First-principles data

Task: estimate the r²SCAN result for KTaO3 in Pm-3m (-3% biaxial strain in the (001) plane, other dimensions held) (remark: without LO-TO splitting).
Answer: highest phonon wavenumber at q = 0 (without LO–TO splitting) 656 1/cm
Experiment gives unstrained KTaO3 (Pm-3m) a highest zone-centre phonon of 546 cm⁻¹ (single crystal, 300 K, hyper-Raman scattering).

Task: estimate the LDA result for graphite (C) in P6<sub>3</sub>/mmc (remark: without LO-TO splitting).
Answer: highest phonon wavenumber at q = 0 (without LO–TO splitting) 1610 1/cm
As measured, it has a highest zone-centre phonon of 1588 cm⁻¹ (hexagonal graphite, infrared spectroscopy).

Q: What does LDA give for CdCl<sub>2</sub> (cadmium chloride) in R-3m (+0.75% strain applied along the [1-100] axis) (remark: without LO-TO splitting)?
A: The highest phonon wavenumber at q = 0 (without LO–TO splitting) is 238 1/cm.

Q: What does SevenNet-l3i5 (machine-learned potential) give for Sr<sub>2</sub>TiNbO<sub>6</sub> (strontium titanium niobium oxide) in P4/mmm (remark: without LO-TO splitting)?
A: The highest phonon wavenumber at q = 0 (without LO–TO splitting) is 596 1/cm.

Task: estimate the PBE+D4 result for S in P3<sub>1</sub>21 (+2.4% biaxial strain parallel to (11-20), zero out-of-plane strain) (remark: without LO-TO splitting).
Answer: highest phonon wavenumber at q = 0 (without LO–TO splitting) 457 1/cm
As measured, unstrained S (orthorhombic S8, Fddd) has a highest zone-centre phonon of 470 cm⁻¹ (powder, Raman).

Task: estimate the GGA-PBEsol result for WC-type NbN in P-6m2 (remark: without LO-TO splitting).
Answer: highest phonon wavenumber at q = 0 (without LO–TO splitting) 541 1/cm

Task: estimate the GGA-PBEsol result for KI (potassium iodide) in Pm-3m (remark: without LO-TO splitting).
Answer: highest phonon wavenumber at q = 0 (without LO–TO splitting) 75 1/cm
In experiments on KI (Fm-3m), the highest zone-centre phonon is 101 cm⁻¹ (film, far-infrared transmission).

Q: What does GGA-PBEsol give for MgZnO<sub>2</sub> (magnesium zinc oxide) in P3m1 (biaxial ε<sub>∥</sub> = +1%, (0001) plane) (remark: without LO-TO splitting)?
A: The highest phonon wavenumber at q = 0 (without LO–TO splitting) is 526 1/cm.

Q: What does PET-OMat-S (machine-learned potential) give for Cd<sub>3</sub>Zn<sub>3</sub>TeS<sub>2</sub>Se<sub>3</sub> in P31m (remark: without LO-TO splitting)?
A: The highest phonon wavenumber at q = 0 (without LO–TO splitting) is 279 1/cm.

Task: estimate the LDA result for WMo in Cmmm (+4.5% biaxial strain in the (010) plane) (remark: without LO-TO splitting).
Answer: highest phonon wavenumber at q = 0 (without LO–TO splitting) 224 1/cm

Task: estimate the MACE-MPA-0 (machine-learned potential) result for BaYAu<sub>2</sub>O<sub>5</sub> (barium yttrium gold oxide) in P4/mmm (remark: without LO-TO splitting).
Answer: highest phonon wavenumber at q = 0 (without LO–TO splitting) 551 1/cm

Task: estimate the PET-OMat-S (machine-learned potential) result for ScYAl<sub>2</sub>N<sub>4</sub> (scandium yttrium aluminum nitride) in Pm (remark: without LO-TO splitting).
Answer: highest phonon wavenumber at q = 0 (without LO–TO splitting) 699 1/cm

Q: What does PW91 give for trigonal Te (remark: without LO-TO splitting)?
A: The highest phonon wavenumber at q = 0 (without LO–TO splitting) is 127 1/cm.
Measurements on Te (P3121) find a highest zone-centre phonon of 141.1 cm⁻¹ (hexagonal (trigonal) tellurium, Raman).

Task: estimate the MACE-MPA-0 (machine-learned potential) result for Al4AsP3 in P-43m (+1.5% biaxial strain in the (111) plane) (remark: without LO-TO splitting).
Answer: highest phonon wavenumber at q = 0 (without LO–TO splitting) 395 1/cm

Q: What does GGA-PBE give for Mg3SSe2 in P3m1 (remark: without LO-TO splitting)?
A: The highest phonon wavenumber at q = 0 (without LO–TO splitting) is 350 1/cm.

Q: What does GGA-PBE give for HgS in P3221 (remark: without LO-TO splitting)?
A: The highest phonon wavenumber at q = 0 (without LO–TO splitting) is 337 1/cm.
Experiment gives it a highest zone-centre phonon of 342 cm⁻¹ (Raman and infrared spectroscopy).

Task: estimate the MACE-MPA-0 (machine-learned potential) result for LaMnPS in P4/nmm (remark: doubtful: it relaxed to a cell whose proportions differ from the given one's by over 8%; without LO-TO splitting).
Answer: highest phonon wavenumber at q = 0 (without LO–TO splitting) 331 1/cm

Q: What does PET-MAD-S 1.6+D3(BJ) (machine-learned potential) give for a two-dimensional (2D) nanosheet of As<sub>2</sub>Te<sub>3</sub> (uniaxially strained by +0.75% along a shortest lattice vector) (remark: without LO-TO splitting)?
A: The highest phonon wavenumber at q = 0 (without LO–TO splitting) is 211 1/cm.

Q: What does GGA-PBE give for InHF<sub>2</sub> in P4/mmm (remark: without LO-TO splitting)?
A: The highest phonon wavenumber at q = 0 (without LO–TO splitting) is 1724 1/cm.

Q: What does GGA-PBEsol give for VNbC<sub>2</sub> (vanadium niobium carbide) in P-6m2 (remark: without LO-TO splitting)?
A: The highest phonon wavenumber at q = 0 (without LO–TO splitting) is 646 1/cm.

Q: What does LDA give for SnPbSSe in R3m (remark: without LO-TO splitting)?
A: The highest phonon wavenumber at q = 0 (without LO–TO splitting) is 188 1/cm.

Task: estimate the PET-OMat-S+D3(BJ) (machine-learned potential) result for Y2Sc2InN5 in R3m (remark: without LO-TO splitting).
Answer: highest phonon wavenumber at q = 0 (without LO–TO splitting) 603 1/cm

Task: estimate the PET-OMat-S (machine-learned potential) result for IrCoSi<sub>2</sub> (iridium cobalt silicide) in P4/mmm (remark: doubtful: it relaxed to a cell whose proportions differ from the given one's by over 8%; without LO-TO splitting).
Answer: highest phonon wavenumber at q = 0 (without LO–TO splitting) 412 1/cm

Task: estimate the MACE-MPA-0 (machine-learned potential) result for LuSbO<sub>3</sub> in R-3 (remark: without LO-TO splitting).
Answer: highest phonon wavenumber at q = 0 (without LO–TO splitting) 704 1/cm

Q: What does GGA-PBEsol give for cubic perovskite AgNbO<sub>3</sub> (remark: without LO-TO splitting)?
A: The highest phonon wavenumber at q = 0 (without LO–TO splitting) is 501 1/cm.

Task: estimate the PBE+D3(BJ) result for TiPtS<sub>2</sub>Se<sub>2</sub> in P2/m (remark: without LO-TO splitting).
Answer: highest phonon wavenumber at q = 0 (without LO–TO splitting) 321 1/cm

Q: What does rVV10 give for hexagonal GeSb<sub>4</sub>Te<sub>7</sub> in P-3m1 (remark: without LO-TO splitting)?
A: The highest phonon wavenumber at q = 0 (without LO–TO splitting) is 158 1/cm.

Task: estimate the PBE+D3(BJ) result for tetragonal BiOCl in P4/nmm (at 4 GPa) (remark: without LO-TO splitting).
Answer: highest phonon wavenumber at q = 0 (without LO–TO splitting) 477 1/cm

Task: estimate the r²SCAN result for BP in F-43m (at the lattice parameters of BAs) (remark: without LO-TO splitting).
Answer: highest phonon wavenumber at q = 0 (without LO–TO splitting) 695 1/cm
Experiment gives unstrained BP (zinc blende, F-43m) a highest zone-centre phonon of 794 cm⁻¹ (300 K, Raman scattering).

Q: What does GGA-PBE give for InN (indium nitride) in F-43m (remark: without LO-TO splitting)?
A: The highest phonon wavenumber at q = 0 (without LO–TO splitting) is 436 1/cm.
Measurements on InN (F-43m) find a highest zone-centre phonon of 457 cm⁻¹ (film, Raman scattering).

Q: What does CHGNet 0.3.0 (machine-learned potential) give for Th<sub>2</sub>SbN<sub>2</sub> in I4/mmm (-3% biaxial strain parallel to (001), zero out-of-plane strain) (remark: without LO-TO splitting)?
A: The highest phonon wavenumber at q = 0 (without LO–TO splitting) is 394 1/cm.

Q: What does PET-OMat-S (machine-learned potential) give for C<sub>5</sub>Si<sub>7</sub> in Cm (remark: without LO-TO splitting)?
A: The highest phonon wavenumber at q = 0 (without LO–TO splitting) is 1478 1/cm.